DFT results

formula, symmetry, case, experiment, theory, remark, result
monoclinic Cd2 Hg1 Se3, #9, -, -, r2SCAN+rVV10, -, volume 28.6 A^3/atom
ScTaC2, R-3m, -, -, r2SCAN, -, volume 11.7 A^3/atom
monoclinic Br1 Cl2 Cr1, #12, -, -, HSE06, -, computed band gap 3.33 eV
rhombohedral Na1 Se8 V6, #148, (101̄1) slab, -, r2SCAN, -, Ead of H using r²SCAN 0.21 eV
hexagonal Hg1 Mo1 N2, #194, -, -, HSE06, -, computed band gap 0.00 eV
Ta3Si, P42/n, -, -, r2SCAN, -, elongation of the equilibrium crystal shape 1.07; Wulff shape flatness 1; Wulff area ratio A_{hkl}/A_total for the dominant form 33 %; weighted surface energy of the Wulff shape 2.72 J/m²; formation energy of a 5-nanometer particle -0.126 eV per atom; sphericity of the Wulff shape 0.96
Ba3Y2O6, I4/mmm, (001) surface, -, band alignment in G0W0 (on r2SCAN's bands), edges about 0.4 eV higher on a face of like energy, "IP (G0W0, most stable surface) 5.56 eV; EA (G0W0, most stable surface) 1.18 eV"
tetragonal Ag1 Cu1 Ge1 Te4 Zn1, #82, (102) slab, -, r2SCAN+rVV10, -, surface energy per unit area 0.45 J/m²
cubic Ca1 Sn3, #221, -, "formation enthalpy -0.4662 eV/atom (powder, 298 K, experimental value quoted from Kubaschewski and Villa)", r2SCAN, -, ΔEf -0.36 eV per atom
cubic Be1 Te4 Zn3, #215, face: (1 1 1), -, "a learned potential, on slabs that it relaxed and DFT didn't", -, "average surface energy of the equilibrium crystal shape from slabs relaxed with a machine-learned potential rather than DFT 0.47 J/m²; area fraction of the dominant facet family in the Wulff shape (MLIP-relaxed slabs, no DFT relaxation) 99 %; flatness of the equilibrium crystal shape from slabs relaxed with a machine-learning potential rather than DFT 1; Wulff shape elongation (MLIP-relaxed slabs, no DFT relaxation) 1; sphericity Ψ of the Wulff construction from slabs optimized with a machine-learned interatomic potential and not with DFT 0.908; area fraction of {111} facets in the Wulff shape (MLIP-relaxed slabs, no DFT relaxation) 0.00 %"
tetragonal Ag1 Cu1 Ge2 Li4, #122, (102) slab, -, r2SCAN+rVV10, -, surface energy per unit area 1.04 J/m²
orthorhombic Ca1 S4 Y2, #62, (001) slab, -, r2SCAN, -, IP 6.25 eV
CsCl2F, P4/mmm, -, -, r2SCAN+rVV10, -, volume 29.5 A^3/atom
tetragonal Cd2 Hg1, #139, -, -, r2SCAN, -, elastic shear modulus 12 GPa; E-modulus 33 GPa
2H-AgInO₂, #194, -, AgInO2 (R-3m): band gap 2.0 eV, G0W0 with spin-orbit coupling, -, computed band gap 1.77 eV
Ba2SbI, R-3m, -, -, r2SCAN+rVV10, -, ρ 4.81 g/cm^3; energy above the convex hull of competing phases -26 meV/atom; energy of cohesion 3.85 eV per atom
WO(P2O7), C2/m, -, -, "the RPA on parting layers (on PBEsol's orbitals, with r2SCAN+rVV10's spacing and relaxation)", -, RPA interlayer binding energy 12.3 meV Å⁻²
tetragonal Ba2 F6 Mg1, #139, -, -, r2SCAN, -, bulk modulus B0 68 GPa
TaON, C2/m, -, volume 13.51 Å³/atom (diffraction), r2SCAN, -, volume 13.5 A^3/atom
tetragonal Ca3 O4 Zn1, #123, -, -, HSE06, -, computed band gap 4.02 eV
orthorhombic Ag1 Al1 Hg2 Te4, #31, -, -, "the study of doping limits (r2SCAN, against HSE06's band edges)", -, n-type Fermi-level pinning position below the conduction band edge 0.06 eV; p-type Fermi level limit above Ev 0.21 eV; doping limit (lesser of n-type and p-type) 0.06 eV
tetragonal Ni1 O4 Rh2, #109, -, -, r2SCAN+U, -, ΔEf -1.00 eV per atom
monoclinic Ga2 O3, #9, -, "Ga2 O3 (β, C2/m): smallest direct gap 4.9 eV (ARPES)", HSE06, -, computed minimum direct band gap 3.93 eV
rhombohedral Ca1 Hf1 Sb2, #166, -, -, r2SCAN+rVV10, -, elastic shear modulus 37 GPa; E-modulus 93 GPa